We ran TM on NiCo intermetallic in Pmma (under an applied pressure of 9 GPa) and found that its electronic density of states near the Fermi level (within about 0.4 eV) is 0.942 states/eV per atom, its spin polarization ratio near the Fermi energy is -69.40 % and its max. atomic spin moment m_s is 1.759 μ_B. Measurements on NiCo (alloy, Fm-3m) at ambient pressure find an ordered moment of 1.8 μB (for Co, neutron diffuse scattering).
We ran HSE06 on Ga6AlNSb6 in Imm2 and found that its electronic density of states near the Fermi level (within about 0.4 eV) is 0.052 states/eV per atom.
We ran PBEsol on Ti3VO8 in Immm (on the lattice of HfTi3O8) and found that its electronic density of states near the Fermi level (within about 0.4 eV) is 0.308 states/eV per atom, its spin polarization ratio near the Fermi energy is 86.88 % and its max. atomic spin moment m_s is 0.773 μ_B.
We ran HSE12s on strontium manganese iron oxide (Sr3MnFeO7) in Cmmm and found that its electronic density of states near the Fermi level (within about 0.4 eV) is 0.082 states/eV per atom, its spin polarization ratio near the Fermi energy is 96.13 % and its max. atomic spin moment m_s is 3.837 μ_B.
We ran r2SCAN on ZrNi8 intermetallic in I4/mmm (nonmagnetic calculation) and found that its electronic density of states near the Fermi level (within about 0.4 eV) is 1.490 states/eV per atom and its energy with respect to the ferromagnetically initialized state is 26.85 meV per Ni atom.
When Hf4NbFe5 intermetallic in P4/mmm (nonmagnetic calculation) is calculated with LDA (VWN), the electronic density of states near the Fermi level (within about 0.4 eV) is 0.828 states/eV per atom.
We ran MS-PBEl on HfNbCrN3 in C2/m (remark: not the ground state) and found that its electronic density of states near the Fermi level (within about 0.4 eV) is 0.373 states/eV per atom, its spin polarization ratio near the Fermi energy is 12.87 % and its max. atomic spin moment m_s is 2.923 μ_B.
We ran BLYP on MnRh2Al4 intermetallic in P4/mmm and found that its electronic density of states near the Fermi level (within about 0.4 eV) is 0.498 states/eV per atom and its max. atomic spin moment m_s is 2.047 μ_B.
We ran PBEsol on Mo3Ir in P3m1 (on the lattice of Ru3Ir) and found that its electronic density of states near the Fermi level (within about 0.4 eV) is 0.968 states/eV per atom.
We ran GFN1-xTB (tight binding) on Pt3ZrTeSe7 in P3m1 and found that its electronic density of states near the Fermi level (within about 0.4 eV) is 0.545 states/eV per atom.
We ran LDA on Ti3TaCo4Al4 intermetallic in Pmm2 ((001) in-plane biaxial strain of +1%) and found that its electronic density of states near the Fermi level (within about 0.4 eV) is 1.056 states/eV per atom.
We ran PBEsol on zirconium germanide (Zr5Ge3) in P63/mcm and found that its electronic density of states near the Fermi level (within about 0.4 eV) is 0.536 states/eV per atom.